Computed values

compound & symmetry & theory & bulk modulus [GPa] & expt. \\
\hline
NbIrNiZn & I$\bar{4}$m2 & SevenNet-l3i5 (machine-learned potential) & 197 & - \\
MgLi$_{2}$SiTe$_{4}$ & I$\bar{4}$2m & PET-OMat-S (machine-learned potential) & 27 & - \\
BaPtS$_{6}$ & P$\bar{1}$ & DFT (PBEsol) & 22 & - \\
Ru2Al2Ge & P-3m1 & MACE-MPA-0 (machine-learned potential) & 152 & - \\
Ta$_{2}$Ti$_{3}$Ni & R$\bar{3}$m & MACE-MPA-0 (machine-learned potential) & 136 & - \\
Y$_{2}$Se$_{2}$Te & Immm & r2SCAN meta-GGA & 43 & - \\
B3AlP2Sb2 & P3m1 & DFT (PBEsol) & 106 & - \\
PdCu$_{7}$ & Fm$\bar{3}$m & GFN1-xTB (tight binding) & 83 & - \\
ScZn$_{2}$SbSO$_{5}$ & P1 & MACE-MPA-0 (machine-learned potential) & 139 & - \\
Ge2SeTe & R3m & rev-vdW-DF2 & 32 & Ge2SeTe (alloy, R3m): bulk modulus = 43 GPa (synchrotron powder XRD in a diamond anvil cell) \\
KNa$_{2}$TlCl$_{4}$ & P2/m & PET-OMat-S+D3(BJ) (machine-learned potential) & 23 & - \\
Cd$_{3}$HgSTe$_{3}$ & R3m & Stillinger-Weber (force field) & 47 & - \\